chalcopyrite CuInSe2 (space group I-42d) by r2SCAN+D4 → single-crystal elastic constant C33 82.5 GPa, single-crystal elastic constant C44 33.5 GPa, single-crystal elastic constant C66 33.0 GPa
rock-salt RbF (space group Fm-3m) by r2SCAN+rVV10 → single-crystal elastic constant C33 73.2 GPa, single-crystal elastic constant C44 8.5 GPa, single-crystal elastic constant C66 8.5 GPa; vs experimental value: C44 = 9.1 GPa (rock salt, single crystal)
gamma-cuprous bromide (space group F-43m) by DFT (PBEsol) → single-crystal elastic constant C33 64.2 GPa, single-crystal elastic constant C44 19.0 GPa, single-crystal elastic constant C66 19.0 GPa; vs experimental value: C44 = 14.7 GPa
gray arsenic by PBE+D3 → single-crystal elastic constant C33 57.9 GPa, single-crystal elastic constant C44 53.7 GPa, single-crystal elastic constant C66 54.1 GPa; vs experimental value: C33 = 58.7 GPa (single crystal, ultrasonic pulse echo), C44 = 22.57 GPa (295 K, quoted from Pace et al.), C66 = 50 GPa (single crystal, ultrasonic pulse echo)
Ti5Si3 (space group P63/mcm) by vdW-DF-cx → single-crystal elastic constant C33 282 GPa, single-crystal elastic constant C44 96.0 GPa, single-crystal elastic constant C66 87.6 GPa; vs experimental value: C33 = 268 GPa (hexagonal Ti5Si3, 298 K), C44 = 93 GPa (hexagonal Ti5Si3, 298 K), C66 = 89.3 GPa (single crystal, rectangular parallelepiped resonance)
3C-carborundum (space group F-43m) by r2SCANh → single-crystal elastic constant C33 422 GPa, single-crystal elastic constant C44 266 GPa, single-crystal elastic constant C66 266 GPa; vs experimental value: C44 = 236 GPa
wurtzite cadmium(II) sulfide (space group P63mc) by BEEF-vdW → single-crystal elastic constant C33 82.0 GPa, single-crystal elastic constant C44 14.0 GPa, single-crystal elastic constant C66 15.6 GPa; vs experimental value: C33 = 91.83 GPa (hexagonal, single crystal, 298 K), C44 = 14.7 GPa (hexagonal, single crystal, 293 K, ultrasonic), C66 = 16 GPa (wurtzite, single crystal, isothermal, static bending and torsion)
Re2P (space group Pnma) by optB86b-vdW → single-crystal elastic constant C33 512 GPa, single-crystal elastic constant C44 212 GPa, single-crystal elastic constant C66 179 GPa
Co3Al2Si3O12 (space group Ia-3d) by optB86b-vdW → single-crystal elastic constant C33 298 GPa, single-crystal elastic constant C44 85.7 GPa, single-crystal elastic constant C66 85.7 GPa
B1 barium monoxide by revPBE+D3 → single-crystal elastic constant C33 124 GPa, single-crystal elastic constant C44 34.2 GPa, single-crystal elastic constant C66 34.2 GPa; vs experimental value: C44 = 35.5 GPa (single crystal, 293 K, ultrasonic)
bertrandite (Be4Si2O7(OH)2) by PBE0 → single-crystal elastic constant C33 237 GPa, single-crystal elastic constant C44 94.1 GPa, single-crystal elastic constant C66 65.4 GPa
Ni2SiO4 (space group Fd-3m) by DFT (PBE) → single-crystal elastic constant C33 320 GPa, single-crystal elastic constant C44 84.3 GPa, single-crystal elastic constant C66 84.3 GPa; vs experimental value: C44 = 106 GPa (single crystal, 293 K, Brillouin spectroscopy)
orthorhombic beryllium silicon nitride (space group Pna21) by PBE0 → single-crystal elastic constant C33 545 GPa, single-crystal elastic constant C44 168 GPa, single-crystal elastic constant C66 195 GPa
rutile-type cobalt difluoride by HSEsol → single-crystal elastic constant C33 217 GPa, single-crystal elastic constant C44 40.8 GPa, single-crystal elastic constant C66 95.2 GPa
TiFe (space group Pm-3m) by optB88-vdW → single-crystal elastic constant C33 390 GPa, single-crystal elastic constant C44 72.4 GPa, single-crystal elastic constant C66 72.4 GPa; vs experimental value: C44 = 74.9 GPa (B2 (CsCl type), ultrasonic resonance and velocity)
C15 ZrFe2 by r2SCAN+D3 → single-crystal elastic constant C33 238 GPa, single-crystal elastic constant C44 97.8 GPa, single-crystal elastic constant C66 97.8 GPa